Computed values

Q: What does WC give for NiSi₂ (nickel disilicide) (#225)?
A: The density of electronic states g(E) within roughly 0.2 eV on either side of the Fermi level is 0.297 states/eV per atom and the ⟨vF⟩ is 6.676 10⁵ m/s.

Task: estimate the GGA-PBE result for the Pb-Sn compound PbSn (#216).
Answer: bulk modulus B0 29 GPa

Q: What does GGA-PBE give for the Mo-Ti compound Mo₃Ti (#223)?
A: The formation enthalpy is 0.00 eV/atom.

In the lab, Gd2Mo2O7 (Fd-3m) shows a saturation moment per atom of 1.436 μB (cubic pyrochlore, powder, 2.5 K, magnetisation).
Task: estimate the GGA-PBEsol result for Gd2Mo2O7 (Fd-3m).
Answer: magnetic moment per atom 1.64 μB/atom

Q: What does GGA-PBEsol give for Zn₂LaTaN₄ (zinc lanthanum tantalum nitride) (#119)?
A: The ρ_calc is 8.138 g/cm³, the average nearest-neighbor distance is 2.155 Å, the lattice parameter a is 4.338 Å, the unit-cell edge length c is 10.99 Å and the avg. 1NN shell distance (Zn site) is 2.329 Å.

Task: estimate the GGA-PBEsol result for MgZrH₃ (magnesium zirconium hydride) (#63).
Answer: lattice parameter a 3.217 Å, unit-cell edge length b 12.15 Å, unit-cell edge length c 5.255 Å, ρ_calc 3.832 g/cm³ and average nearest-neighbor distance 1.968 Å

Q: What does AM05 give for the Pd-Au-Sn compound Pd₃Au₃Sn₂ (#166)?
A: The density of electronic states g(E) within roughly 0.2 eV on either side of the Fermi level is 0.374 states/eV per atom.

Q: What does HSE06@PBE give for BaSrHf₂O₆ (barium strontium hafnium oxide) (#123) (ε_biax = +3% in the (001) plane)?
A: The calculated minimum direct band gap is 5.480 eV.

Task: estimate the GGA-PBE result for CdZn3O4 (Amm2) (+1.5% biaxial strain in the (001) plane).
Answer: softest optical mode frequency at q = 0 (negative if unstable) 62.77 cm⁻¹

Q: What does vdW-DF2 give for double perovskite cesium sodium scandium chloride (#225)?
A: The V/N is 30.3 Å^3/atom.

Task: estimate the PET-OMat-S (machine-learned potential) result for In₃SbSeTe₅ (#8).
Answer: formation enthalpy -0.26 eV/atom

Task: estimate the GGA-PBEsol result for ScInAl2O6 (P-3m1).
Answer: bulk modulus B0 202 GPa

Task: estimate the HSE06@PBE result for Ba₂OI₂ (#65) (uniaxial strain ∥ [010]: -1%).
Answer: calculated energy gap 3.61 eV

Task: estimate the LDA result for Li₂BiNbO₆ (lithium bismuth niobium oxide) (#148).
Answer: electron effective mass 0.71 m₀

Task: estimate the rev-vdW-DF2 result for h-BN (P63/mmc) (-2.4% uniaxial strain along [1-100], other dimensions held).
Answer: average nearest-neighbor distance 1.423 Å, d_min(B–first shell) 1.423 Å and distance from boron to the furthest atom in its first coordination sphere 1.436 Å

Q: What does PET-OMat-S (machine-learned potential) give for In2CoF4 (I4/mmm)?
A: The V/N is 17.4 Å^3/atom.